First-principles data

| Compound | Symmetry | System | Method | Remark | Result | experiment |
|---|---|---|---|---|---|---|
| CsCl-type CuPd | - | - | DFT (r2SCAN) | doubtful | DOS within ~0.2 eV of EF 0.580 states/eV per atom | - |
| SnSi₃ | P3m1, trigonal | at the lattice parameters of GeSi₃ | DFT-PBE | - | DOS within ~0.2 eV of EF 0.117 states/eV per atom | - |
| VNbCN | Pmm2, orthorhombic | - | MACE-MPA-0 (machine-learned potential) | - | bulk modulus K 336 GPa | - |
| MgZn2O3 | I-4m2 | - | GLLB-SC | - | CBM effective mass 0.32 m0 | - |
| LiCuO₂ | C2/m, monoclinic | - | PBEsol+U | - | volume per atom 9 Å³/atom | - |
| TaHfWC3 | I4mm | - | PET-OMAD-S (machine-learned potential) | - | bulk modulus K 295 GPa | - |
| AlAs | - | - | DFT-PBEsol | - | Poisson's ratio (Voigt–Reuss–Hill average) 0.267; empirically estimated Vickers hardness 5.995 GPa; aggregate compressional wave velocity VP 5.807 km s⁻¹; polycrystalline transverse sound velocity 3.273 km s⁻¹; Debye temperature from elastic wave velocities 382.1 K | Poisson's ratio 0.27, microindentation hardness 500 kgf/mm² (sphalerite, 50 g load), longitudinal speed of sound 5.7 km/s (approximate, derived from GaAs/AlAs superlattice line frequencies with elastic model, along growth axis, Raman folded acoustic phonons), Debye temperature 417 K (sphalerite) |
| AlB2-type ZrB₂ | - | at 5 GPa | DFT-PBEsol | - | volume per atom 10 Å³/atom | ZrB2 (P6/mmm) at ambient pressure: volume 10.18 Å³/atom (diffraction) |